Calculated properties

Task: estimate the LDA result for CuAsTe (space group Pnma, orthorhombic).
Answer: density of states within about 0.4 eV of the Fermi energy 0.194 states/eV per atom

Q: What does HISS give for Zr4CuGa (space group I422, tetragonal)?
A: The density of states within about 0.4 eV of the Fermi energy is 0.615 states/eV per atom.

Q: What does TM give for HfZrV10 (space group C2/m) (+1.6% biaxial strain in the (001) plane)?
A: The density of states within about 0.4 eV of the Fermi energy is 1.627 states/eV per atom.

Task: estimate the r2SCAN+rVV10 result for TiSSe (space group P3m1).
Answer: density of states within about 0.4 eV of the Fermi energy 0.400 states/eV per atom

Q: What does BEEF-vdW give for Ga2BiSbS4 (space group P2, monoclinic)?
A: The density of states within about 0.4 eV of the Fermi energy is 0.132 states/eV per atom.

Task: estimate the PBEsol result for YSc3C2 (space group R-3m, rhombohedral).
Answer: density of states within about 0.4 eV of the Fermi energy 0.797 states/eV per atom, shear modulus (VRH average) 36.81 GPa, Young's modulus (Voigt–Reuss–Hill average) 94.89 GPa, elastic stiffness coefficient c11 182.0 GPa, elastic stiffness coefficient c12 60.65 GPa and elastic stiffness coefficient c13 25.86 GPa

Task: estimate the MS-B86bl result for Sr2Au2PSb (space group Amm2).
Answer: density of states within about 0.4 eV of the Fermi energy 0.217 states/eV per atom

Q: What does optB88-vdW give for RhCu3Ag (space group Cm, monoclinic)?
A: The density of states within about 0.4 eV of the Fermi energy is 0.634 states/eV per atom and the ΔH_mix relative to RhCu4 (I4/m) and RhAg4 (I4/m) is 59.32 meV per atom.

Task: estimate the r²SCAN result for ordered V2Si0.25Ge0.75 (space group P422, tetragonal) (using the Mo8SiGe3 cell parameters).
Answer: density of states within about 0.4 eV of the Fermi energy 1.022 states/eV per atom

Task: estimate the LDA (VWN) result for TiNb2Al9 (space group Fmmm, orthorhombic) (pressurized to 2.5 GPa).
Answer: density of states within about 0.4 eV of the Fermi energy 0.284 states/eV per atom

Task: estimate the WC result for Cs2CoCl4F2 (space group I4/mmm, tetragonal).
Answer: density of states within about 0.4 eV of the Fermi energy 0.627 states/eV per atom, DOS spin polarization near EF -64.55 % and largest atomic spin magnetic moment 0.830 Bohr magnetons

Q: What does HSE06 give for HfNbPd (space group P4/nmm, tetragonal)?
A: The density of states within about 0.4 eV of the Fermi energy is 0.617 states/eV per atom.

Task: estimate the PBEsol+SOC result for Co2Al2PbSi (space group Imma, orthorhombic).
Answer: density of states within about 0.4 eV of the Fermi energy 0.460 states/eV per atom, largest atomic spin magnetic moment 0.526 Bohr magnetons and maximum absolute site-resolved orbital moment m_orb 0.014 Bohr magnetons

Task: estimate the PBEsol result for InB6P7 (space group Imm2, orthorhombic).
Answer: density of states within about 0.4 eV of the Fermi energy 0.091 states/eV per atom, shear modulus (VRH average) 103.2 GPa, Young's modulus (Voigt–Reuss–Hill average) 249.2 GPa, Poisson's ratio from the Hill-averaged bulk and shear moduli 0.208, empirically predicted hardness HV 15.58 GPa and longitudinal sound velocity vl (polycrystalline) 8.773 km/s

Q: What does r²SCAN give for Y4Zr4PbSb3 (space group I4mm, tetragonal)?
A: The density of states within about 0.4 eV of the Fermi energy is 0.757 states/eV per atom, the maximum phonon frequency at Γ (simulation cell) is 230.0 cm-1 and the ΔH_mix relative to YZrPb (P4/nmm) and YZrSb (P4/nmm) is 0.227 meV per atom.

Q: What does LDA give for CoNi3 (space group P4/mmm, tetragonal)?
A: The density of states within about 0.4 eV of the Fermi energy is 1.427 states/eV per atom, the DOS spin polarization near EF is -55.10 % and the largest atomic spin magnetic moment is 1.636 Bohr magnetons.
Experiment gives CoNi3 (alloy, Fm-3m) an ordered moment of 1.9 μB (for Co, neutron diffuse scattering).